DFT results

DFT (r2SCAN) run on ScGa3Al2 [P-3m1] finished: atomic volume = 16.8 Å3/atom
HSEsol run on Mg20BeSe20S [P1] finished: magnetic moment per atom = 0.00 Bohr magnetons per atom
DFT (r2SCAN) run on (101)-oriented Ge2Si surface [P-42m] (remark: may be polar) finished: E_surf = 1.38 J/m2
hybrid DFT (HSE06) run on barium sulphide [P63/mmc] finished: calculated E_gap = 3.07 eV [experiment: BaS (Fm-3m): band gap 3.78 eV]
DFT (r2SCAN) run on GaTi4Se4S4 [F-43m] finished: atomic volume = 21.4 Å3/atom
G₀W₀@r2SCAN run on TiV2MoO10 [P21] finished: calculated minimum direct gap minus fundamental gap from G0W0, excluding exciton binding = 0.18 eV
DFT (r2SCAN) run on TaMoC [C2/m] finished: magnetic moment per atom = 0.00 Bohr magnetons per atom
PBEsol, at the ground state's structure run on LiGd2SiB3O10 [P21] finished: estimated energy separation from the Ce³⁺ 5d state to the conduction band minimum = 1.06 eV
DFT (r2SCAN) run on Cs2AgVTe4 [Fddd] finished: ion-clamped dielectric constant (r²SCAN) = 7.32
hybrid DFT (HSE06) run on Ca3AlV12O32 [P1] finished: calculated E_gap = 1.83 eV
DFT-PBEsol run on Ac3Co2Ni4B6C3 [I4/mmm] finished: atomic volume = 11.9 Å3/atom
learned potential, on a structure that it relaxed and DFT didn't run on (110)-oriented Fe2CoIr surface [Fm-3m], slab: large finished: MLIP adsorption energy of N (MLIP-relaxed structure, no DFT relaxation) = -0.20 eV, MLIP adsorption energy of O (MLIP-relaxed structure, no DFT relaxation) = -0.44 eV, ΔE_N* − ΔE_O* (ML potential, geometry relaxed by the same potential and not by DFT) = 0.25 eV
DFT (r2SCAN) run on Nb10ZnAl4 [P2/m] finished: heat of formation = -0.31 eV/atom
r2SCANh run on BaCaLaAlSe5 [Fmmm] finished: atomic volume = 26.8 Å3/atom
r2SCAN+U run on nickel tellurite [Pnma] finished: highest magnetic moment on any atom = 1.70 μB, spontaneous magnetization = 0.00 T, min(E_non-FM) − EFM = -24 meV per magnetic atom [experiment: ordered moment 1.88 μB (for Ni, along b, 2.5 K, neutron powder diffraction)]
r2SCAN+rVV10 run on NaLi3TiTeSe3 [Pnma] finished: calculated E_gap = 2.19 eV
r2SCAN+rVV10 run on AsTe [Fm-3m], (210) surface finished: vacuum work function = 4.44 eV
hybrid DFT (HSE06) run on Sr12Be17O29 [F-43m] finished: calculated minimum direct band gap = 4.82 eV
DFT (r2SCAN) run on CaMgSnSiP4 [Pc] finished: density ρ = 2.88 g cm⁻³, energy relative to competing phases = 74 meV atom⁻¹, atomisation energy per atom = 3.72 eV/atom
r2SCAN+rVV10 run on KNaNi2Rh2AlSi3 [P4mm] finished: bulk modulus = 52 GPa
r2SCAN with independent particles and HSE06's gap, where absorption reaches 1 per μm run on Li8Ca5MgSi4N12 [P2/m], gap: HSE06, wavelength: 589, thickness: 500 (remark: by direct transitions alone, 0.36 eV above the indirect gap) finished: photon energy at α = 1 × 10⁴ cm⁻¹ = 4.44 eV
r2SCAN, quasi-harmonic to first order run on cubic pyrochlore calcium pyrotantalate finished: direction-averaged linear expansion coefficient αL(300 K) computed with the r2SCAN functional = 7.0 ppm/°C, mean αL (r²SCAN, 300–1000 K) = 8.2 ppm/°C, average Grüneisen parameter at room temperature (r2SCAN) = 1.35, (∂P/∂T)_V at room temperature (r2SCAN) = 3.39 MPa/K
DFT (r2SCAN) run on (01-15)-oriented PdTi2AsTe2 surface [R-3m] finished: E_surf = 0.36 J/m2
DFT (r2SCAN) run on Ca(BF4)2 [P21/c] finished: shear modulus G = 15 GPa, tensile modulus = 40 GPa
r2SCAN+D4 run on GaGe11F24 [P1] finished: magnetic moment per atom = 0.00 Bohr magnetons per atom
DFT (r2SCAN) run on Sc2Ti5O13 [Cmcm] finished: heat of formation = -3.44 eV/atom
r2SCAN+rVV10 run on In2HfTe4 [P-3m1] finished: shear modulus G = 16 GPa, tensile modulus = 40 GPa
r2SCAN+U run on BiMnO(PO4) [P21/c] finished: heat of formation = -2.18 eV/atom
r2SCAN+rVV10 run on CsRbSn2I5Br [Pmc21] finished: bulk modulus = 17 GPa
DFT (r2SCAN) run on NaLiS [P4/nmm] finished: heat of formation = -1.40 eV/atom
r2SCAN, averaged at 300 K, over all directions run on 9R-silicon carbide [R3m] finished: average effective mass of holes = 1.07 m_0 [experiment: SiC (4H, P63mc): hole mass 1 m_e (density-of-states)]
r2SCAN+rVV10 run on (213)-oriented LiRh5In6 surface [Pmmn] finished: vacuum work function = 4.56 eV